Computed values

formula, symmetry, case, measured, method, volume per atom [Å^3/atom]
Co3Ni2Si10, #71, uniaxial strain ∥ [100]: -1.2%, -, PBE, 12.9
cubic perovskite CaZrO3, -, -, volume = 12.99 Å³/atom (diffraction), PET-OMat-S (machine-learned potential), 14.2
HfTi3Si2Ge2, #6, uniaxial strain ∥ [100]: -1.2%, -, PET-OMAD-S (machine-learned potential), 15.5
zinc-blende NbN, F-43m, -, NbN (Fm-3m): volume = 10.57 Å³/atom (diffraction), revPBE, 13.7
Ca3In, #225, -, -, r2SCAN, 32.6
TiO2, P3221, -, TiO2 (P42/mnm): volume = 10.39 Å³/atom (diffraction), LDA, 19.1
BC2P, P2221, -2.4% uniaxial strain along [100], -, PBE, 8.2
Fe6PtNi, #123, -, -, PBE, 12.4
CdZn2STe2, Cm, -, -, r2SCAN, 27.2
LiBiTiSnO6, #146, -, -, PET-OMat-S (machine-learned potential), 12.4
Y6InAlN8, #111, -, -, PET-OMAD-S (machine-learned potential), 16.5
In3NSb2, #71, under an applied pressure of 1.5 GPa, -, PBE+D3(BJ), 21.9
ZrPtSe4, P2/c, -0.5% biaxial strain in the (100) plane, -, PBE+D3(BJ), 22.4
HfMo, #65, -, -, MACE-MPA-0 (machine-learned potential), 18.4
SnSi5C6, #146, biaxially strained by -1.6% in the (0001) plane, -, GFN1-xTB (tight binding), 11.3
wurtzite GaP, #186, -, GaP (F-43m): volume = 20.24 Å³/atom (diffraction), GFN1-xTB (tight binding), 22.5
B8 AlP, -, -, -, PET-OMAD-S (machine-learned potential), 15.9
CuGaCl4, #65, -, "CuGaCl4 (P-42c): volume = 24.90 Å³/atom (288 K, diffraction)", PBE+D3(BJ), 20.8
rock-salt ZrC, #225, -, "volume = 12.98 Å³/atom (298 K, diffraction)", r2SCAN, 13.1
SnPb5C4Ge2, P3m1, at 1 GPa, -, LDA, 19.9
Ge2SiN4, Pm, +2% uniaxial strain along [010], -, LDA, 11.6
Pb3ZrHf2O9, #35, -, -, PBE, 14.7
4H-SiC, -, input structure: variant 1 in space group P63mc, SiC (R3m): volume = 10.33 Å³/atom (diffraction), GFN1-xTB (tight binding), 11.3
TaNb3As2P2, #25, uniaxial strain ∥ [001]: +1.2%, -, PET-OMat-S (machine-learned potential), 17.1